Calculated properties

r²SCAN+D3(BJ) gives a neutral S vacancy (site 4 of 6) in Cd5ZnS6 (Pm) (24-atom cell) a calculated maximum bandgap in the neighbourhood of the Fermi energy of 1.539 eV and a calculated E_LUMO − E_HOMO of 1.539 eV.

OFR2 predicts that the Ni_Zn^0 defect (site 3 of 3) in Ni-Au-Zn compound Ni4AuZn3 (Pmma) (32 atoms per supercell) has a density of states N(E) averaged over approximately EF ± 0.4 eV of 0.786 states/eV per atom.

DFT-HSE06 predicts that the V_S^0 defect (next to 1 Al, 2 Cd and 1 Cu) in copper cadmium aluminum sulfide CuCdAlS3 (Cm) (relative to the pure elements, supercell of 36 atoms) (remark: doubtful: it includes the strain energy of another functional's geometry) has a defect formation energy of 2.71 eV.

r²SCAN+rVV10 predicts that a freestanding sheet of TeSe2 (C2/m) (thickness of 3 layers) has an ionization potential of 5.01 eV.

DFT-PBEsol predicts that the (0 1 0) surface plane of Cd4ZnS3Se2 (Cm) (6.2-Å-thick slab) has an electron affinity (EA) of 4.06 eV.

N12 predicts that the (110) surface of Ag4CuAl3 (P2/m) (4.9 Å film) has a density of states N(E) averaged over approximately EF ± 0.2 eV of 0.338 states/eV per atom.

DFT-PBEsol predicts that the V_Ni^0 defect in Ni-Cu-In compound Ni4CuIn (F-43m) (24 atoms per supercell) has a density of states N(E) averaged over approximately EF ± 0.4 eV of 1.016 states/eV per atom, a spin polarization P close to the Fermi level of -9.08 %, a total spin magnetic moment of the cell of 2.041 μ_B and a maximum site-projected spin moment of 0.202 μ_B.

GAM predicts that the (1 0 0) surface plane of Ba-Zn-Al compound BaZn2Al5 (Immm) (6.3-Å-thick slab) has a vacuum work function of 3.63 eV.

DFT-PBEsol predicts that the La-Pt-Ni compound LaPt2Ni3 (P6/mmm) has a magnetization M of 0.13 μ_B/atom.

vdW-DF-C09 predicts that Fe (Fm-3m) (remark: doubtful) has a magnetization M of 0.20 μ_B/atom. Measurements on Fe (bcc, Im-3m) find a saturation moment per atom of 2.2 μB.

DD-r²SCANH predicts that SiSSe (P-1) has a calculated maximum bandgap in the neighbourhood of the Fermi energy of 4.362 eV and a calculated E_LUMO − E_HOMO of 4.362 eV.

DFT (LDA) predicts that the Cd_Sb defect in α-Cs3Sb2Cl9 (P-3m1) (25% Cd-doped) (remark: doubtful) has a total spin magnetic moment of the cell of 0.283 μ_B and a maximum site-projected spin moment of 0.031 μ_B.

DFT (LDA) predicts that ordered ZrS1.75Se0.25 (Cm) has an atomic volume of 21.3 Å3/atom.

DFT (LDA) gives the scandium nickel silicide Sc2Ni3Si (P63/mmc) a calculated bandgap of 0.00 eV.

DFT-HSE06 gives the (11-20) surface plane of TaMo2CN2 (P-6m2) (8.7-Å-thick slab) a vacuum work function of 4.53 eV.

DFT (LDA) gives the (100) surface of TaW4 (I4/m) (14.2 Å film) a density of states N(E) averaged over approximately EF ± 0.2 eV of 0.652 states/eV per atom.

DFT-r2SCAN gives the (11-20) surface plane of CsScGeBr6 (P312) (14.0-Å-thick slab) a calculated min. direct gap of 3.102 eV.

mBEEF predicts that the Sn_Bi defect in platinum bismuth telluride Pt2BiTe3 (P-3m1) (1 in every 6 substituted) (remark: doubtful: it includes the strain energy of another functional's geometry) has a substitution energy of -0.16 eV.

DFT-HSE06 predicts that the lanthanum iridium hydride LaIrH6 (R-3m) has a calculated maximum bandgap in the neighbourhood of the Fermi energy of 3.472 eV and a calculated E_LUMO − E_HOMO of 3.472 eV.

HSE12 gives the (1 0 1) surface plane of Ti-W-Ru compound Ti5WRu4 (P4/mmm) (9.0-Å-thick slab) (remark: doubtful: it includes the strain energy of another functional's geometry) a γ_surf of 3.22 J m⁻².

DFT-PBEsol predicts that tr6-CaSi2 has an atomic volume of 21.3 Å3/atom. Experimentally, CaSi2 (P-3m1) has a volume of 22.25 Å³/atom (diffraction).

DFT-PBEsol gives Ti4FeNi (Cmmm) a lowest zone-center optical phonon frequency (negative if imaginary) of 154.9 cm-1.

DFT-PBEsol predicts that a (110) film of PtAuGa2 (about 9 Å thick (on the ordered crystal's own axes), with Al for the outermost Ga) has a vacuum work function of 4.20 eV.

DFT-r2SCAN predicts that the (0 1 0) surface plane of CuGe3As4 (Pmn21) (13.3-Å-thick slab) has an average nearest-neighbour interatomic distance of 2.391 Å, a slab thickness d between the centres of the outermost atoms of 11.49 Å and a minimum distance between any two atoms of 2.334 Å.

MS1 predicts that the Co_Ni defect in lithium nickel oxide Li2NiO3 (C2/m) (1 in every 12 substituted) has a total spin magnetic moment of the cell of 1 μ_B and a maximum site-projected spin moment of 0.847 μ_B.

r²SCAN+D3(BJ) predicts that the Ca-Ag-Bi compound Ca4Ag3Bi (R-3m) (remark: doubtful: it includes the strain energy of another functional's geometry) has a ΔEf of -0.48 eV atom⁻¹.

PBEsol+DMFT gives the (0 0 1) surface plane of Pt-Ni compound Pt2Ni5 (C2/m) (11.3-Å-thick slab) a calculated bandgap of 0.00 eV.

HISS predicts that the (0001) surface plane of CmCl3 (P63/m) (8.2-Å-thick slab) (remark: doubtful: it includes the strain energy of another functional's geometry) has a γ_surf of 0.33 J m⁻².

MACE-MPA-0 (machine-learned potential) predicts that ordered NiGe0.5Si0.5 (Pmc21) has a lowest zone-center optical phonon frequency (negative if imaginary) of 121.4 cm-1.

DFT-PBEsol gives the Al_Ga defect in rhodium gallium germanide Rh2Ga2Ge (P-3m1) (1 in every 12 substituted) a density of states N(E) averaged over approximately EF ± 0.4 eV of 0.508 states/eV per atom.

DFT-PBEsol predicts that the Sb_Ca^0 defect (9-fold site) in calcium copper manganese antimonide Ca3Cu2Mn2Sb4 (P-3m1) (33 atoms per supercell) has a density of states N(E) averaged over approximately EF ± 0.4 eV of 0.387 states/eV per atom, a spin polarization P close to the Fermi level of -1.29 %, a total spin magnetic moment of the cell of 0.631 μ_B and a maximum site-projected spin moment of 3.789 μ_B.

DFT-HSE06 gives Si substituting for B (site 2 of 4) in B3P2As (Pmm2) (1 in 12) (remark: doubtful: it includes the strain energy of another functional's geometry) a substitution energy of 2.56 eV.